With r²SCAN, we obtain for Na2Ba2UO2S4 [P-1, No. 2] (biaxially strained by +1.5% in the (001) plane) (remark: without LO-TO splitting) a highest phonon wavenumber at q = 0 (without LO–TO splitting) of 673 cm⁻¹. With SevenNet-l3i5 (machine-learned potential), we obtain for CdZn3GeO6 [R3m, No. 160] (remark: without LO-TO splitting) a highest phonon wavenumber at q = 0 (without LO–TO splitting) of 577 cm⁻¹. With PET-MAD-S 1.6 (machine-learned potential), we obtain for Ag2CuIn3 [P3m1, No. 156] (remark: without LO-TO splitting) a highest phonon wavenumber at q = 0 (without LO–TO splitting) of 190 cm⁻¹. With PET-OMat-S (machine-learned potential), we obtain for Co6PdRu [Pmm2, No. 25] (remark: without LO-TO splitting) a highest phonon wavenumber at q = 0 (without LO–TO splitting) of 286 cm⁻¹. Calculations on MgLa3O [Pm-3m] with GGA-PBEsol (remark: without LO-TO splitting) yield a highest phonon wavenumber at q = 0 (without LO–TO splitting) of 342 cm⁻¹. Calculations on SnPb6Si [Amm2, No. 38] with PET-OMAD-S (machine-learned potential) (remark: without LO-TO splitting) yield a highest phonon wavenumber at q = 0 (without LO–TO splitting) of 141 cm⁻¹. With SevenNet-l3i5+D3(BJ) (machine-learned potential), we obtain for magnesium germanium nitride [Cm, No. 8] (remark: without LO-TO splitting) a highest phonon wavenumber at q = 0 (without LO–TO splitting) of 780 cm⁻¹. Calculations on CrMn2Pd [Fm-3m, No. 225] with PET-OMat-S (machine-learned potential) (remark: without LO-TO splitting) yield a highest phonon wavenumber at q = 0 (without LO–TO splitting) of 186 cm⁻¹. With PET-OMat-S (machine-learned potential), we obtain for In5AlP5Sb [P3m1, No. 156] (remark: without LO-TO splitting) a highest phonon wavenumber at q = 0 (without LO–TO splitting) of 421 cm⁻¹. With DFT-LDA, we obtain for MoNi3Cu4 [P-4m2] (remark: without LO-TO splitting) a highest phonon wavenumber at q = 0 (without LO–TO splitting) of 284 cm⁻¹. Calculations on Sn3SeTe2 [P-3m1] (+1% uniaxial strain along [0001], other dimensions held) with AM05 (remark: without LO-TO splitting) yield a highest phonon wavenumber at q = 0 (without LO–TO splitting) of 141 cm⁻¹. With optB88-vdW, we obtain for CdZnTe2 [R3m] (-1% biaxial strain in the (0001) plane) (remark: without LO-TO splitting) a highest phonon wavenumber at q = 0 (without LO–TO splitting) of 172 cm⁻¹. Calculations on SiSn [P-3m1, No. 164] with PET-OMAD-S (machine-learned potential) (remark: without LO-TO splitting) yield a highest phonon wavenumber at q = 0 (without LO–TO splitting) of 436 cm⁻¹. Calculations on RuPd4IrSi3 [Amm2, No. 38] with GGA-PBEsol (remark: without LO-TO splitting) yield a highest phonon wavenumber at q = 0 (without LO–TO splitting) of 414 cm⁻¹. Calculations on Fe2SnSi [P4/mmm, No. 123] with GGA-PBEsol (remark: without LO-TO splitting) yield a highest phonon wavenumber at q = 0 (without LO–TO splitting) of 383 cm⁻¹. With HSE, we obtain for NbIr4Al [F-43m, No. 216] (remark: without LO-TO splitting) a highest phonon wavenumber at q = 0 (without LO–TO splitting) of 292 cm⁻¹. Calculations on SiGe [P-6m2, No. 187] (biaxially strained by -1.5% in the (10-10) plane) with HSE (remark: without LO-TO splitting) yield a highest phonon wavenumber at q = 0 (without LO–TO splitting) of 491 cm⁻¹. In experiments on Si0.5Ge0.5 (diamond-type random alloy, Fd-3m), the highest zone-centre phonon is 490 cm⁻¹ (film, 300 K, Raman scattering). With PET-MAD-S 1.6 (machine-learned potential), we obtain for TiNbRh6In4 [Cmmm] (remark: doubtful: it relaxed to a cell whose proportions differ from the given one's by over 8%; without LO-TO splitting) a highest phonon wavenumber at q = 0 (without LO–TO splitting) of 262 cm⁻¹. With PET-OMat-S (machine-learned potential), we obtain for Rb2GeBr3Cl2I [Cm, No. 8] (remark: without LO-TO splitting) a highest phonon wavenumber at q = 0 (without LO–TO splitting) of 268 cm⁻¹. With WC, we obtain for a sheet of tungsten disulfide (+0.5% equibiaxial in-plane strain) (remark: without LO-TO splitting) a highest phonon wavenumber at q = 0 (without LO–TO splitting) of 433 cm⁻¹. With GFN1-xTB (tight binding), we obtain for Ga4AlInN6 [Cmmm, No. 65] (under uniaxial strain of +1.6% in the [001] direction) (remark: without LO-TO splitting) a highest phonon wavenumber at q = 0 (without LO–TO splitting) of 449 cm⁻¹. Calculations on WRu5Al4 [P4/mmm, No. 123] with GGA-PBEsol (remark: without LO-TO splitting) yield a highest phonon wavenumber at q = 0 (without LO–TO splitting) of 347 cm⁻¹. With SevenNet-l3i5 (machine-learned potential), we obtain for LiLa2AgO2S2 [P-4m2, No. 115] (remark: without LO-TO splitting) a highest phonon wavenumber at q = 0 (without LO–TO splitting) of 465 cm⁻¹. With N12, we obtain for MnGe4Te5 [I4, No. 79] (remark: not the ground state; without LO-TO splitting) a highest phonon wavenumber at q = 0 (without LO–TO splitting) of 139 cm⁻¹. Calculations on PdPtSi2 [P4mm] with GGA-PBEsol (remark: without LO-TO splitting) yield a highest phonon wavenumber at q = 0 (without LO–TO splitting) of 374 cm⁻¹. With PET-OMat-S+D3(BJ) (machine-learned potential), we obtain for C5H5BrNO4Re [P-1] (at 3 GPa) (remark: without LO-TO splitting) a highest phonon wavenumber at q = 0 (without LO–TO splitting) of 3278 cm⁻¹. With GGA-PBEsol, we obtain for Be2STe [Pmc21, No. 26] (remark: without LO-TO splitting) a highest phonon wavenumber at q = 0 (without LO–TO splitting) of 580 cm⁻¹. With PET-OMat-S (machine-learned potential), we obtain for CaCdMg4Cu4 [P-1, No. 2] (remark: without LO-TO splitting) a highest phonon wavenumber at q = 0 (without LO–TO splitting) of 291 cm⁻¹. With MACE-MPA-0 (machine-learned potential), we obtain for LaPd6Sb [P4/mmm, No. 123] (remark: without LO-TO splitting) a highest phonon wavenumber at q = 0 (without LO–TO splitting) of 157 cm⁻¹. With PET-OMat-S (machine-learned potential), we obtain for Hf4ZrIr5 [P4/mmm, No. 123] (remark: without LO-TO splitting) a highest phonon wavenumber at q = 0 (without LO–TO splitting) of 181 cm⁻¹. Calculations on InBiTe [Pnma, No. 62] with PET-OMat-S (machine-learned potential) (remark: doubtful: it relaxed to a cell whose proportions differ from the given one's by over 8%; without LO-TO splitting) yield a highest phonon wavenumber at q = 0 (without LO–TO splitting) of 166 cm⁻¹. With SevenNet-0 (machine-learned potential), we obtain for Zn3ScInSe6 [R3, No. 146] (remark: without LO-TO splitting) a highest phonon wavenumber at q = 0 (without LO–TO splitting) of 222 cm⁻¹.